First-principles data

Calculations on SnPb4S4Te (R3m) (ε_[010] = +3%, uniaxial) with PBEsol yield an energy relative to the unstrained cell of 4.404 meV/atom and a uniaxial stress, positive in tension of 1.763 GPa.

Calculations on ordered NbAs0.25P0.75 (Cm) (biaxial ε∥ = +3%, (001) plane) with LDA yield a volume of 16.2 Å³/atom.

Calculations on InGaSeTe (Ima2) (-3.6% biaxial strain in the (001) plane) with r2SCAN yield a volume of 28.4 Å³/atom.

With MACE-MPA-0 (machine-learned potential), we obtain for Al3V2Hf3 (P6_3/mcm) an energy of formation of -0.28 eV/atom.

Calculations on PbF2 (Fm-3m) (biaxial ε∥ = -1.5%, (111) plane) with PET-OMAD-S (machine-learned potential) yield a volume of 16.9 Å³/atom. In the lab, unstrained PbF2 (Fm-3m) shows a volume of 18.02 Å³/atom (diffraction).

Calculations on AlInScN3 (C2/m) with PBEsol yield a mean electron mass of 0.60 m_e.

Calculations on OsCrO6 (P4/mbm) (biaxial ε∥ = -0.5%, (001) plane) with r2SCAN yield a volume of 11.8 Å³/atom.

With PBE, we obtain for TaNb2VO8 (P2/m) (biaxial ε∥ = -1%, (100) plane) a volume of 11.6 Å³/atom.

Calculations on ordered ZnS0.5Se0.5 (P3m1) (biaxial ε∥ = -2.4%, (0001) plane) with PBEsol yield a volume of 20.1 Å³/atom.

Calculations on wurtzite ZnO (P63mc) (-2% uniaxial strain along [1-100]) with Tersoff (force field) (remark: without LO-TO splitting) yield a top optical phonon of 722 cm-1. In the lab, ZnO (P63mc) shows a highest zone-centre phonon of 552 cm⁻¹ (the silent B1 mode, at 10 K, by inelastic neutron scattering, on a single crystal).

Calculations on AlW2N (P6_3/mmc) (in the Ti2AlN lattice) with r2SCAN yield a density of states at the Fermi level of 0.782 states/eV per atom.

Calculations on ordered GaAs0.75P0.25 (P-43m) with PBE yield a mean electron mass of 0.03 m_e. Experiment gives GaAs0.75P0.25 (alloy, F-43m) an electron mass of 0.15 m_e (5.7e+18 carriers per cm³, 300 K, n-type, reflectivity and Faraday rotation).

With PBE+D3, we obtain for ordered Ge1.5Si1.5N4 (R3) (ε_[0001] = -1.2%, uniaxial) (remark: doubtful) a hole mass (harmonic mean over directions) of 1.402 m_e.

With PBE+D3(BJ), we obtain for Al2Se2ClBr (Pmm2) (biaxial ε∥ = +2.4%, (001) plane) a volume of 23.3 Å³/atom.

Calculations on TaLi5O5 (C2/m) with SevenNet-l3i5 (machine-learned potential) (remark: without LO-TO splitting) yield a top optical phonon of 717 cm-1.

With PBEsol, we obtain for TaNbLi2O6 (R-3) (R-3 ordered phase, 100% dissimilar pairs) a calculated band gap of 4.08 eV.

Calculations on Y2PCl3 (P4/mmm) (biaxial ε∥ = -4.5%, (100) plane) with LDA yield a density of states within about 0.2 eV of the Fermi level of 0.223 states/eV per atom.

Calculations on MoWS3Te (P3m1) (biaxial ε∥ = +1.5%, (0001) plane) with PBE+D3(BJ) yield a lattice constant a of 3.283 Å, a lattice constant c of 12.38 Å, a density of 7.235 g/cm³, a mean distance to the nearest neighbour of 2.473 Å, a shortest distance from S to its first shell of neighbours of 2.415 Å and a longest distance from S to its first shell of neighbours of 2.432 Å.

With r²SCAN+D3(BJ), we obtain for W2SSeTe2 (P3m1) (biaxial ε∥ = -1.5%, (0001) plane) a mean electron mass of 0.52 m_e.

With optB86b-vdW, we obtain for VZrC2 (R-3m) a density of states within about 0.2 eV of the Fermi level of 0.456 states/eV per atom and a mean Fermi velocity of 3.909 10⁵ m/s.

Calculations on Heusler LiAg2In (Fm-3m) with MACE-MPA-0 (machine-learned potential) yield a lowest optical phonon at the zone centre (negative if imaginary) of 82.58 cm⁻¹.

With PBE, we obtain for PbGe5 (C2/m) a shortest distance from Ge to its first shell of neighbours of 2.454 Å and a longest distance from Ge to its first shell of neighbours of 2.719 Å.

With LDA, we obtain for a sheet of Mn2AsPTe6 a largest spin moment on one atom of 2.017 μB.

Calculations on AlW7 (P2/m) with GFN1-xTB (tight binding) yield a bulk modulus of 261 GPa.